First-principles data

crystal	symmetry	system	expt.	functional	remark	computed band gap [eV]
Ba2NdO6Sb	#148	-2.4% uniaxial strain parallel to [0001]	-	PBEsol	doubtful: the run may have ended in a false, metastable or unconverged electronic or spin state	0.00
ZrWO5 (zirconium tungsten oxide)	#6	biaxially strained by +2% in the (001) plane, cell otherwise fixed	-	PBE0@PBE	-	3.09
Hf5N8Si	#82	-	-	PBE	-	1.80
ZnSiN2 (zinc silicon nitride)	#166	-	-	TPSS	-	2.42
CsLuO8S2	#12	+1.5% biaxial strain parallel to (100)	-	HSE06	-	7.21
β-SbO2	C2/c	+0.8% uniaxial strain along [001]	unstrained SbO2 (Pna21): band gap 3.26 eV (powder, UV-vis absorption at room temperature)	HSE06@PBE	-	3.29
Ni-Sn compound Ni3Sn4	#12	-1.5% uniaxial strain parallel to [001]	unstrained Ni3Sn4 (C2/m): band gap 0 eV (metallic, no gap)	LDA	-	0.00
tetragonal lead(II) titanate	#99	-3.6% biaxial strain parallel to (110)	-	GW (G0W0@PBE)	-	3.20
CCl5Y3	#189	-	-	AM05	-	0.91
Mn-Fe-Ni compound MnFeNi	#107	+2.25% uniaxial strain parallel to [001]	-	r²SCAN	not the ground state	0.00
NbWMo2S8	P3m1	-	-	optB88-vdW	-	0.00
ordered Sc0.25Ga0.5Al0.25N	#111	P = 4 GPa	-	HSE06	-	4.02
AlN (aluminium nitride)	-	-0.5% uniaxial strain parallel to [1-100]	unstrained AlN (2H, P63mc): band gap 6.2 eV (direct)	PBEsol	-	4.15
Re2WMoTe8	Pm	at 3 GPa	-	PBE+D3(BJ)	-	0.00
cubic perovskite silver tantalate	-	-	-	HSE06@PBE	-	3.38
rock salt strontium monotelluride	-	-	smallest direct gap 3.6 eV (optical spectroscopy)	SCAN	-	2.13
KScSn2O6	P4/mmm	on the lattice of KYSn2O6	-	r²SCAN	-	1.98
ordered WS1.75Te0.25	#8	-0.8% uniaxial strain parallel to [100]	-	LDA	-	0.83
Zn5Se2Te3	R3m	-1.2% biaxial strain in the (0001) plane	-	PBEsol	-	0.52
S2Se2SnZr	#5	+1.5% uniaxial strain parallel to [010]	-	PBE0@PBE	-	2.72
TiNbO4	I-4m2	+1.2% biaxial strain in the (001) plane	-	HSE06	-	0.00
CuInW2O8	P2	-1% uniaxial strain along [001]	-	GW (G0W0@PBE)	-	1.12
NaLaSn2O6	Fm-3m	at 2.5 GPa	-	PBE	-	1.97
rutile-type ZrO2	P42/mnm	-1% biaxial strain in the (001) plane	unstrained ZrO2 (phase not stated): band gap 5.8 eV	r²SCAN	-	4.23